* La3InGe [Fmmm, no. 69]: r²SCAN lattice constant a 7.447 Å, lattice constant b 9.660 Å, lattice constant c 16.68 Å
* Ti6CBi2 [I4/mmm, no. 139], (101) surface plane, 9.7 Å slab: PBEsol surface energy 1.3 J/m²
* La3AuAg3 [Imm2], (100) surface, 7.4 Å film: HSE06 (remark: doubtful: it includes the strain energy of another functional's geometry) surface energy 0.8 J/m²
* B2 VRu [Pm-3m, no. 221]: PBEsol density of states within about 0.2 eV of the Fermi level 1.609 states/eV per atom, mean Fermi velocity 3.088 10⁵ m/s
* HfTa3C4 [Cmmm], neutral Hf vacancy, 32-atom cell: r²SCAN density of states within about 0.4 eV of the Fermi level 0.235 states/eV per atom
* cation-ordered rock-salt trilithium niobate, P dopant on an O site (next to 5 Li and 1 Nb), 1-in-16 replacement: HSE06 computed widest gap near the Fermi level 1.799 eV, computed gap between filled and empty levels 1.799 eV, net spin moment of the cell 1 μB, largest spin moment on one atom 0.472 μB
* La5GaSe4 [I4/m, no. 87], (100) surface plane, 4.8 Å slab: HSE06 computed band gap 0.0 eV
* Bi2OS2 [Cmc2_1, no. 36], neutral S monovacancy (9-fold site), 30 atoms/cell: r²SCAN+SOC computed widest gap near the Fermi level 0.488 eV, computed gap between filled and empty levels 0.488 eV [expt.: undoped Bi2OS2 (tetragonal layered, CeOBiS2 type, P4/nmm): band gap 0.99 eV (powder, diffuse reflectance)]
* ZnAl3 [P4/mmm], (110) surface, 6.0 Å film: rMS-RPBEl work function 4.4 eV
* Ga7AlTe4Se4 [P3m1, no. 156], neutral Ga monovacancy (site 3 of 7), 48 atoms per supercell, pure elements as reference: MACE-MPA-0+D3(BJ) (machine-learned potential) formation energy 1.6 eV
* wurtzite lithium bromide, (10-10) surface plane, 3.6 Å slab: PBEsol ionization potential 7.2 eV
* MnIrCoPb [Imm2, no. 44]: HSE12s computed band gap 0.0 eV
* Sr3Ag2 [R-3, no. 148], neutral Sr monovacancy (14-fold site), Ag-rich environment, 30 atoms per supercell: r²SCAN formation energy 0.5 eV
* BaAlAsPO8 [P3m1, no. 156]: HSE06 (remark: doubtful: the cell and its end members may not have kept one structure) energy of mixing from BaAlP2O8 and BaAlAs2O8 in the P-3m1 structure 11.59 meV/atom
* FrAuI2Cl [I4/mmm]: PBEsol (remark: without LO-TO splitting) highest zone-center phonon frequency 326 cm⁻¹
* ordered In0.8Al0.2N [I-4m2, no. 119], (100) surface plane, 6.9 Å slab: PBEsol (remark: doubtful: the cells may differ in a second way, such as a distortion that only some of them made, so their differences needn't come from the stated change) electron affinity 4.7 eV
* ZrTaMo14 [Cmmm]: r²SCAN lattice constant a 6.355 Å, lattice constant b 8.985 Å, lattice constant c 9.005 Å
* Ta5W4Al [P4/mmm, no. 123], (110) surface plane, 6.9 Å slab: HSE12s (remark: doubtful) density of states within about 0.2 eV of the Fermi level 0.731 states/eV per atom
* Sr2PbO4-type dicadmium stannate: GW (G₀W₀@r²SCAN) computed widest gap near the Fermi level 1.666 eV, computed gap between filled and empty levels 1.666 eV
* La4SiP2Se [P-1, no. 2]: PET-MAD-S 1.6 (machine-learned potential) bulk modulus 64 GPa
* CeNi2P2 [I4/mmm], (100) surface, 3.9 Å film: r²SCAN work function 3.6 eV
* Mo2Zn [P-3m1, no. 164], (10-10) surface plane, 19.1 Å slab: LDA (VWN) (remark: doubtful: it includes the strain energy of another functional's geometry) surface energy 3.2 J/m²
* FeN2 (iron pernitride) [Pnnm, no. 58], (010) surface plane, 11.4 Å slab: LDA (remark: doubtful: it includes the strain energy of another functional's geometry) surface energy 1.4 J/m²
* macedonite (lead(II) titanate): PBEsol mean electronic relative permittivity 7.192, long-wavelength refractive index (mean over directions) 2.682 [expt.: electronic permittivity 6.25, refractive index 2.75 (tetragonal, at 589 nm)]
* Sc2IrNi3 [R-3m], neutral Ni vacancy, 24-atom cell, from the pure elements: rMS-RPBEl (remark: doubtful: it includes the strain energy of another functional's geometry) formation energy 2.2 eV
* SrMgPdGe2 [I-4m2, no. 119], In dopant on a Pd site, 1-in-5 replacement: PBEsol density of states within about 0.4 eV of the Fermi level 0.276 states/eV per atom
* SrBi2S4 [Cmcm], As substituting for S (next to 4 Bi), 1 in 16: r²SCAN+D3(BJ)-ATM (remark: doubtful: differences from other cells or methods may come from unequal k-meshes, smearings or other settings) largest spin moment on one atom 0.572 μB
* In4HgSe3 [Pmn21], (110) surface, 12.0 Å film: LDA (remark: doubtful: it includes the strain energy of another functional's geometry) surface energy 0.5 J/m²
* FrNiBr3 [P6_3/mmc, no. 194], neutral native Fr interstitial, 30 atoms per supercell, pure elements as reference: r²SCAN formation energy 0.7 eV
* Mg2ZrNi9 [R-3m, no. 166], Ta dopant on a Zr site, 1-in-4 replacement: vdW-DF2 density of states within about 0.4 eV of the Fermi level 1.001 states/eV per atom
* Ba4Ru4AsP3 [I4mm]: r²SCAN volume 28 Å³ per atom
* Rh10GeAs4 [C2/m, no. 12]: r²SCAN lattice constant a 6.969 Å, lattice constant b 4.022 Å, lattice constant c 16.61 Å